PdAg3Au3In5 [P3m1]
functional: HSE06
formation energy: -0.11 eV/atom

Ni3Au2Ga [Cmmm]
functional: PET-OMat-S (machine-learned potential)
formation energy: -0.12 eV/atom

In5GaN2As4 [Cm]
functional: GAM
formation energy: 0.22 eV/atom

hexagonal scandium phosphide [P6₃/mmc, No. 194]
functional: RPA@r2SCAN
formation energy: -1.52 eV/atom
measured: ScP (Fm-3m): formation enthalpy = -343 kJ/mol (298 K, Knudsen effusion at 1767-2209 K)

tetragonal TiRu₂Al [P4/mmm, No. 123]
functional: PET-OMat-S (machine-learned potential)
formation energy: -0.73 eV/atom

trigonal VWZn [P3m1, No. 156]
functional: rev-vdW-DF2
formation energy: 0.16 eV/atom

trigonal AuPbBi [P3m1, No. 156]
functional: RPA@r2SCAN
remark: doubtful: it includes the strain energy of another functional's geometry
formation energy: 0.04 eV/atom

monoclinic CsPH [C2/m, No. 12]
functional: RPA@r2SCAN
formation energy: -0.40 eV/atom

trigonal Mo₂VSe₂Te₄ [P3m1, No. 156]
functional: r2SCAN+rVV10
formation energy: -0.46 eV/atom

YGa [Cmcm]
functional: HSE06
formation energy: -0.77 eV/atom
measured: formation enthalpy = -140 kJ/mol (powder, high-temperature direct synthesis calorimetry)

rhombohedral SrPt₄O₈ [R-3m, No. 166]
functional: SCAN+rVV10
remark: doubtful: it includes the strain energy of another functional's geometry
formation energy: -0.93 eV/atom

PbHg3Se3Te [Pmm2]
functional: PBEsol
formation energy: -0.19 eV/atom

tetragonal ordered Hf₀.₄Zr₀.₆N [I4/mmm, No. 139]
functional: r2SCAN
formation energy: -1.99 eV/atom

cubic ScPb₂TaO₆
functional: PBEsol
formation energy: -2.41 eV/atom

triclinic C₁₁H₂₀N₂S₃ [P1, No. 1]
functional: rVV10
formation energy: -0.15 eV/atom

orthorhombic Ti₄CoGa₃ [Pmm2, No. 25]
functional: BEEF-vdW
remark: doubtful: it includes the strain energy of another functional's geometry
formation energy: -0.37 eV/atom

tetragonal Cd₂FeO₃Cl [P4/nmm, No. 129]
functional: rev-vdW-DF2
formation energy: -1.09 eV/atom

monoclinic C₂H₈CdI₂N₄Se₂ [P2₁/c, No. 14]
functional: PBEsol+D3(BJ)
remark: doubtful: it includes the strain energy of another functional's geometry
formation energy: -0.37 eV/atom

BaRuF6 [R-3m]
functional: PBEsol
formation energy: -2.62 eV/atom

low quartz (silicon dioxide)
functional: optB86b-vdW
remark: doubtful: it includes the strain energy of another functional's geometry
formation energy: -2.94 eV/atom
measured: formation enthalpy = -3.146 eV/atom (298.15 K, CODATA key value)

cubic NaBaZnSb [F-43m, No. 216]
functional: r2SCAN
formation energy: -0.56 eV/atom

tetragonal Ti₈Fe₆CoIr [I4/mmm, No. 139]
functional: r2SCAN
remark: doubtful
formation energy: -0.37 eV/atom

Y3Ru2Al [P4/mmm]
functional: HSE06
formation energy: -0.50 eV/atom

orthorhombic Pt₂CuAl [Pmmm, No. 47]
functional: r2SCAN+D3(BJ)-ATM
formation energy: -0.74 eV/atom

tetragonal Ag₁₂Bi₃Sn [P4/mmm, No. 123]
functional: r2SCAN+D3(BJ)
formation energy: 0.08 eV/atom

In3HfRh8 [P3m1]
functional: r2SCAN+SOC
formation energy: -0.28 eV/atom

tetragonal CdFeRh₄Al₂ [P4/mmm, No. 123]
functional: optB88-vdW
remark: doubtful: it includes the strain energy of another functional's geometry
formation energy: -0.54 eV/atom

tetragonal NbCoNO [P4/nmm, No. 129]
functional: HSE06
formation energy: -0.52 eV/atom

tetragonal BeK₂F₄ [I-42m, No. 121]
functional: PET-MAD-S 1.6 (machine-learned potential)
formation energy: -3.21 eV/atom

trigonal CaH₂Te₂ [P-3m1, No. 164]
functional: MS1
remark: doubtful: it includes the strain energy of another functional's geometry
formation energy: -0.53 eV/atom

orthorhombic Cs₂Rh₂NiS₄ [Cmme, No. 67]
functional: PBEsol
formation energy: -0.76 eV/atom

Re5In [Cmmm]
functional: AM05
formation energy: 0.36 eV/atom